First-principles data

Crystal, Symmetry, System, measured, Functional, Remark, top zone-centre optical mode [cm^-1]
rhombohedral LaAlO3, R-3c, "+3% biaxial strain in the (0001) plane, other dimensions held", -, PET-OMat-S+D3(BJ) (machine-learned potential), without LO-TO splitting, 680
SnO2, P4_2/mnm, on the lattice of RuO2, "unstrained SnO2 (rutile, P42/mnm): highest zone-centre phonon 779.5 cm⁻¹ (powder, 80 K, Raman spectroscopy)", PBE, without LO-TO splitting, 922
KNbO3, Pm-3m, +1.5% biaxial strain in the (001) plane, "unstrained KNbO3 (cubic, Pm-3m): highest zone-centre phonon 826 cm⁻¹ (710 K, LO3 mode, IR reflectance)", PET-OMAD-S (machine-learned potential), without LO-TO splitting, 472
W2S3Se, P-3m1, "+2.4% biaxial strain in the (0001) plane, other dimensions held", -, PBE+D3(BJ), without LO-TO splitting, 419
Nb4TaC2N3, P-6m2, -, -, MACE-MPA-0 (machine-learned potential), without LO-TO splitting, 573
Rb2PdC2, P-3m1, -, "highest zone-centre phonon 1842 cm⁻¹ (powder, Raman)", PBEsol, without LO-TO splitting, 1825
Pd6GeSi2, P-62m, -, -, MACE-MPA-0 (machine-learned potential), without LO-TO splitting, 341
Cd2SeTe, P3m1, -, -, MACE-MPA-0 (machine-learned potential), without LO-TO splitting, 153
TaAg, Cmmm, on the lattice of WAg, -, PET-OMat-S (machine-learned potential), without LO-TO splitting, 179
Hf2Zr2C3N, R3m, -, -, MACE-MPA-0 (machine-learned potential), without LO-TO splitting, 646
ZB GaAs, -, -, highest zone-centre phonon 268.2 cm⁻¹ (far-infrared ellipsometry), PBEsol, without LO-TO splitting, 267
C, Fd-3m, +2.4% biaxial strain in the (001) plane, "unstrained C (diamond, Fd-3m): highest zone-centre phonon 1332 cm⁻¹ (single crystal, T2g, Raman)", PBEsol, without LO-TO splitting, 1271